crystal	space group	system	method	theoretical VBM–CBM gap [eV]	measured
ZnSiN2	R-3m	-	PBE+D3	2.27	-
PbCdCa3Li3	R-3m	-	DFT-PBEsol	0.00	-
Al2YTiO6	P4/mmm	at 20 GPa	DFT-PBEsol	0.00	-
TaNbMoP3	P3m1	-	DFT-PBEsol	0.00	-
ZnMgO2	Pmmn	-2% biaxial strain in the (010) plane	HSE06@PBE	4.54	ZnMgO2 (alloy, P63mc): band gap 4.5 eV (film)
SnSi7C8	Cm	-	DFT-PBE	1.61	-
Sn3Ge5C2	Imm2	+1.5% biaxial strain in the (001) plane	revPBE+D3(BJ)	0.00	-
HfAl2CaO6	R32	at 5 GPa	HSE06@PBE	5.91	-
β-TeO3	-	at 15 GPa	GW (G₀W₀@PBE)	3.20	TeO3 (R-3c) at ambient pressure: optical gap 3.1 eV (at an unstated temperature, by diffuse reflectance)
GaB2N2P	P3m1	-	HSE06@PBE	1.39	-
InGaSe3	C2/m	-	HSE06@PBE	1.66	-
NbSe2	-	freestanding sheet, +1.5% uniaxial strain in its plane, at right angles to a shortest lattice vector, other dimensions held	DFT-r2SCAN	0.00	-
V2CdO6	Fm-3m	at 10 GPa	HSEsol	0.94	-
TaMo2C3	P-6m2	-0.8% uniaxial strain along [0001]	DFT-PBE	0.00	-
CrF2	P21/c	+1.2% biaxial strain in the (100) plane	r²SCAN0	5.04	-
AsGa2AlN4	P-42m	-	DFT (LDA)	0.00	-